Computed values

We ran GFN1-xTB (tight binding) on SiGe$_7$ (space group P3m1) (-4.5% strain along the [0001] axis, no transverse cell relaxation) and found that its strain energy per atom is 21.68 meV/atom and its longitudinal stress in uniaxial tension (+) or compression (−) is -6.593 GPa.

We ran r²SCAN on Mg2SnSiO6 (space group Cm) and found that its formation energy per atom is -2.56 eV/atom.

We ran PBE+D3(BJ) on Mo3ReS8 (space group Pmm2) (uniaxial [100] strain of -3%) and found that its V/N is 16.8 Å³ per atom.

We ran GW (G0W0 from PBEsol) on GaAl$_3$N$_4$ (space group P3m1) (-1.5% (0001) biaxial strain, out-of-plane dimension fixed) and found that its computed smallest direct gap is 5.012 eV. In the lab, Al0.75Ga0.25N (alloy, wurtzite, P63mc) shows a band gap of 5.25 eV (film, 300 K, deep-UV photoluminescence).

When MgFeTi4O8 (space group F-43m) is calculated with PBEsol, the theoretical density is 4.464 g/cm3, the mean nearest-neighbour (NN) spacing is 1.966 angstrom, the lattice parameter along the a axis is 8.409 angstrom and the Fe-site bond length averaged over the 4 nearest neighbours is 1.918 angstrom.

When CuInCl$_4$ (space group C2/m) is calculated with PBE+D3, the electron effective mass m* is 0.60 mₑ.

We ran r²SCAN on Cs$_4$CdNi$_3$F$_{12}$ (space group R$\bar{3}$m) (biaxially strained by +2.4% in the (0001) plane) and found that its computed band gap is 2.88 eV.

We ran PET-MAD-S 1.6 (machine-learned potential) on CdZnSeTe (space group P3m1) (-1.5% [1$\bar{1}$00] uniaxial strain) and found that its softest optical mode frequency at q = 0 (negative if unstable) is 37.34 cm-1.

When InGaAl2Sb4 (space group Pmm2) (under 4 GPa pressure) is calculated with PBEsol, the electron effective mass m* is 0.13 mₑ.

We ran r²SCAN on Ti$_2$SiGe (space group P$\bar{6}$m2) and found that its average electron speed at the Fermi level is 3.783 10⁵ m/s.

We ran vdW-DF-C09 on a two-dimensional (2D) nanosheet of ZrSnSSe$_3$ (uniaxially strained by +2.4% along a shortest lattice vector) and found that its strain energy per atom is 3.677 meV/atom and its in-plane uniaxial stress (+ tensile, − compressive) is 1.075 N/m.

When Ti$_4$GeSi$_7$ (space group C2) (+2% [001] uniaxial strain) is calculated with PET-OMat-S (machine-learned potential), the V/N is 14.6 Å³ per atom.

When TaNb$_4$N$_5$ (space group Amm2) (biaxially strained by -0.8% in the (001) plane) is calculated with PBEsol, the electronic DOS in a window of about ±0.2 eV centered on the Fermi energy is 0.112 states/eV per atom, the strain energy per atom is 3.267 meV/atom and the mean in-plane stress σ$_∥$ (positive = tensile) is -6.005 GPa.

We ran PBEsol on CuInSi$_2$O$_6$ (space group C2/c) and found that its electron effective mass m* is 0.77 mₑ.

When GaB$_7$N$_6$P$_2$ (space group Cm) (external pressure of 1.5 GPa) is calculated with PBE+D3(BJ), the electron effective mass m* is 0.64 mₑ.

When MgScS$_2$I (space group I$\bar{4}$m2) is calculated with LDA, the softest optical mode frequency at q = 0 (negative if unstable) is 33.42 cm-1.

When NiFe (space group P4/nmm) (biaxially strained by +1% in the (110) plane) is calculated with r²SCAN, the magnetic moment per atom is 1.70 Bohr magnetons per atom. In the lab, unstrained Fe0.5Ni0.5 (alloy, Fm-3m) shows a saturation moment per atom of 1.56 μB (single crystal, 300 K, disordered, volume magnetization).

We ran PET-OMat-S (machine-learned potential) on Ru3Nb2N5 (space group R-3m) and found that its K$_0$ is 287 GPa.

We ran rev-vdW-DF2 on PbO-type iron(II) telluride and found that its magnetic moment per atom is 0.97 Bohr magnetons per atom.

We ran GW (G0W0 from PBE) on zinc-blende SiGe (space group F$\bar{4}$3m) and found that its computed band gap is 1.04 eV. Measurements on Si0.5Ge0.5 (alloy, amorphous) find an optical gap of 1.45 eV (film, hydrogenated a-Si,Ge:H, about 50 at.% Ge, glow discharge, Tauc plot).

We ran rev-vdW-DF2 on MgSn$_3$O$_4$ (space group P4mm) and found that its formation energy per atom is -1.69 eV/atom.

When Au$_2$NiSn$_3$ (space group R$\bar{3}$c) is calculated with PBEsol (remark: without LO-TO splitting), the ω$_{max}$(Γ) is 199 cm-1.

We ran PBEsol on silicon dioxide (SiO$_2$) (space group P6$_3$22) (biaxially strained by +2.4% in the (0001) plane) and found that its strain energy per atom is 2.864 meV/atom and its mean in-plane stress σ$_∥$ (positive = tensile) is 1.284 GPa.

We ran PBE on potassium tetrabromoplatinate (K$_2$PtBr$_4$) (space group P4/mmm) (biaxially strained by +0.8% in the (001) plane) (remark: doubtful) and found that its directional harmonic mean hole mass ⟨1/m$_h$*⟩⁻¹ is 4.274 mₑ.